Q: What does r²SCAN+rVV10 give for Ti3VSi4 in Pmmm?
A: The energy of formation is -0.49 eV per atom.

Q: What does PBEsol give for Hf4C3N in #166?
A: The energy of formation is -1.31 eV per atom.

Task: estimate the PBE result for MoPtSe3Te in #156 (remark: doubtful: it includes the strain energy of another functional's geometry).
Answer: energy of formation -0.26 eV per atom

Task: estimate the LDA result for GaAuCl4 in #12 (remark: doubtful: it includes the strain energy of another functional's geometry).
Answer: energy of formation -0.76 eV per atom

Q: What does PBEsol give for Sc5GaN6 in P-6m2?
A: The energy of formation is -1.63 eV per atom.

Q: What does PET-MAD-S 1.6 (machine-learned potential) give for As2Sb2SeTe5 in Cm (remark: doubtful: it includes the strain energy of another functional's geometry)?
A: The energy of formation is -0.01 eV per atom.

Q: What does PBE give for Sn3Ge3As8 in #146?
A: The energy of formation is 0.15 eV per atom.

Q: What does r2SCAN give for CuMgO2 in #40 (remark: doubtful: it includes the strain energy of another functional's geometry)?
A: The energy of formation is -1.67 eV per atom.

Task: estimate the MACE-MPA-0 (machine-learned potential) result for TaSiC2 in #156.
Answer: energy of formation -0.06 eV per atom

Task: estimate the rVV10 result for CdSnSe2 in P-6m2.
Answer: energy of formation -0.28 eV per atom

Task: estimate the r²SCAN+rVV10 result for Ti2VZrSi4 in #25 (remark: doubtful: it includes the strain energy of another functional's geometry).
Answer: energy of formation -0.48 eV per atom

Task: estimate the PBE+D3(BJ) result for Mo3ReS8 in #187.
Answer: energy of formation -0.86 eV per atom

Q: What does MACE-MPA-0 (machine-learned potential) give for V2Nb3Ta3N8 in #156?
A: The energy of formation is -1.01 eV per atom.

Task: estimate the PBE result for InAuCs2Cl6 in #123 (remark: doubtful: it includes the strain energy of another functional's geometry).
Answer: energy of formation -1.31 eV per atom

Task: estimate the PET-MAD-S 1.6 (machine-learned potential) result for SiGe in I-4m2.
Answer: energy of formation 0.44 eV per atom

Task: estimate the PBEsol result for MgCdZn4O6 in Cm.
Answer: energy of formation -1.58 eV per atom

Q: What does LDA give for WMoTe4 in #187 (remark: doubtful: it includes the strain energy of another functional's geometry)?
A: The energy of formation is -0.19 eV per atom.

Q: What does revPBE+D3 give for Cd3HgSTe3 in Imm2?
A: The energy of formation is -0.34 eV per atom.

Q: What does PET-OMat-S (machine-learned potential) give for In4Ga3Sb7 in R3m?
A: The energy of formation is -0.11 eV per atom.

Q: What does rVV10 give for WTaCN in #25?
A: The energy of formation is -0.56 eV per atom.

Task: estimate the LDA result for VWS3Te in #156 (remark: doubtful: it includes the strain energy of another functional's geometry).
Answer: energy of formation -0.77 eV per atom

Task: estimate the AM05 result for cubic strontium nickel tungstate (remark: doubtful: it includes the strain energy of another functional's geometry).
Answer: energy of formation -2.39 eV per atom

Q: What does PW91 give for stannite-type AZTS (remark: doubtful: it includes the strain energy of another functional's geometry)?
A: The energy of formation is -0.39 eV per atom.

Q: What does PBE give for Ge2InSbTe5 in #156 (remark: doubtful: it includes the strain energy of another functional's geometry)?
A: The energy of formation is -0.13 eV per atom.

Task: estimate the LAK result for CuAgLa2Ge4 in #115 (remark: doubtful: it includes the strain energy of another functional's geometry).
Answer: energy of formation -0.30 eV per atom

Task: estimate the PBE result for TiHfC2 in #59.
Answer: energy of formation -0.88 eV per atom

Task: estimate the MACE-MPA-0 (machine-learned potential) result for SnCoLi2S4 in #42.
Answer: energy of formation -0.70 eV per atom

Q: What does revPBE give for B1 tantalum monocarbide?
A: The energy of formation is -0.68 eV per atom.
When TaC (Fm-3m) is measured, the formation enthalpy is -144.1 kJ/mol, or -0.7467 eV/atom (compiled thermochemical value).

Task: estimate the PET-MAD-S 1.6 (machine-learned potential) result for Mg4PTe2Br in #25.
Answer: energy of formation -1.02 eV per atom

Task: estimate the PET-OMAD-S+D3(BJ) (machine-learned potential) result for HgZnS2 in P3m1.
Answer: energy of formation -0.52 eV per atom

Q: What does PBE+U give for RhCo3O6 in Pc?
A: The energy of formation is -1.24 eV per atom.

Task: estimate the SevenNet-l3i5 (machine-learned potential) result for Ni7Ru in Im-3m.
Answer: energy of formation 0.13 eV per atom